DFT results

A Li dopant on an In site in rock-salt indium arsenide (1 in 16) was studied in DFT-r2SCAN, where its DOS near E<sub>F</sub> (about ±0.4 eV) equals 0.521 states/eV per atom.

Within DFT-HSE06, a neutral Ti-on-Au antisite (next to 8 Au, 2 Ti and 2 Zr) in ZrTiAu6 [C2/m] (32-atom cell, from the pure elements) (remark: doubtful: it includes the strain energy of another functional's geometry) is found to have an E<sub>f</sub> of 0.22 eV.

Within DFT-HSE06, a CaPd<sub>4</sub>Sn<sub>2</sub>(101) slab [I4/mcm] (5.8 Å film) (remark: doubtful: it includes the strain energy of another functional's geometry) is found to have a surface energy of 1.06 J m⁻².

an As<sub>2</sub>LaMg<sub>2</sub>(10-11) slab [P-3m1] (10.0 Å film) was studied in DFT-r2SCAN, where its theoretical bandgap equals 0.00 eV.

an In<sub>3</sub>NP<sub>2</sub>(110) slab [Cmc2<sub>1</sub>] (7.7 Å film) was studied in DFT-HSE06, where its VBM depth below vacuum equals 5.78 eV.

Within WC, BiBrCa<sub>4</sub>Te<sub>2</sub> [Cccm] is found to have a directional harmonic mean hole mass ⟨1/m<sub>h</sub>*⟩⁻¹ of 0.236 m0.

a Co<sub>3</sub>FeNi<sub>4</sub>(11-20) slab [R3m] (3.7 Å film) was studied in DFT-r2SCAN, where its theoretical bandgap equals 0.00 eV.

Au8Ag3Ga2 [Cmmm] was studied in PET-OMat-S (machine-learned potential), where its softest optical mode frequency at q = 0 (negative if unstable) equals 36.59 cm^-1.

Within HISS, a CaMg<sub>3</sub>Zn(010) slab [P2<sub>1</sub>/m] (4.3 Å film) is found to have a theoretical bandgap of 0.00 eV.

A two-dimensional (2D) nanosheet of S<sub>8</sub>Sn<sub>2</sub>TaTi [P2/m] (3 layers) was studied in r2SCAN+D3(BJ)-ATM, where its cleavage energy equals 0.27 J m⁻².

Mg6SeSTe4 [Cm] was studied in B1WC (remark: doubtful: it includes the strain energy of another functional's geometry), where its mixing energy relative to Mg<sub>3</sub>STe<sub>2</sub> and Mg<sub>3</sub>SeTe<sub>2</sub> in the Imm2 structure equals 0.397 meV per atom.

A Ga dopant on a Ge site in strontium orthogermanate [P2<sub>1</sub>/c] (1 in 4) was studied in TM (remark: doubtful: it includes the strain energy of another functional's geometry), where its energy of substitution equals 2.14 eV.

AgY<sub>3</sub>Zn<sub>2</sub> [P4/mmm] was studied in DFT (LDA) (remark: doubtful: it includes the strain energy of another functional's geometry), where its formation energy from the elements equals -0.34 eV/atom.

A Bi dopant on a Sn site in IrRuSnTi [I-4m2] (1 in 8) was studied in DFT-PBEsol, where its energy of substitution equals 1.68 eV.

Within DFT-r2SCAN, an AgCu<sub>2</sub>Sb<sub>2</sub>Sr(10-10) slab [P-3m1] (7.6 Å film) is found to have a surface energy of 0.73 J m⁻².

shcherbinaite (vanadium pentoxide) was studied in DFT (LDA) (remark: doubtful: it relaxed to a cell whose proportions differ from the given one's by over 8%), where its volume equals 11.7 Å3/atom. In experiments on it, the volume is 12.91 Å³/atom (diffraction).

Within Hartree-Fock, B<sub>2</sub>F<sub>8</sub>V [C2/m] is found to have a max. atomic spin moment m<sub>s</sub> of 2.553 Bohr magnetons.

A sheet of Zr3VSe8 [R-3m] (2 layers) was studied in vdW-DF, where its DOS near E<sub>F</sub> (about ±0.2 eV) equals 0.469 states/eV per atom, its spin polarization ratio near the Fermi energy equals 86.06 % and its max. atomic spin moment m<sub>s</sub> equals 1.488 Bohr magnetons.

Within DFT-r2SCAN, a Br<sub>4</sub>HgPb<sub>2</sub>(110) slab [C2/m] (12.7 Å film) is found to have a theoretical minimum direct band gap of 2.322 eV.

A Pb dopant on an In site (10-fold site) in In<sub>5</sub>Ni [I4/mcm] (1 in 20) was studied in DFT-PBEsol, where its energy of substitution equals 0.52 eV.

Within DFT-PBEsol, a BaSSe<sub>2</sub>(100) slab [P-42<sub>1</sub>m] (7.1 Å film) is found to have a surface energy of 0.37 J m⁻².

Within SOGGA, a Cu<sub>2</sub>In<sub>3</sub>Mg<sub>3</sub>Rh(10-10) slab [P-62m] (13.1 Å film) (remark: doubtful: it includes the strain energy of another functional's geometry) is found to have a surface energy of 1.01 J m⁻².

Within DFT-PBEsol, B<sub>2</sub>GdRu<sub>2</sub> [Fddd] is found to have a volume of 14.1 Å3/atom.

a Sc<sub>4</sub>SeTe<sub>4</sub>(110) slab [C2/m] (7.5 Å film) was studied in SG4, where its electron work function equals 3.73 eV.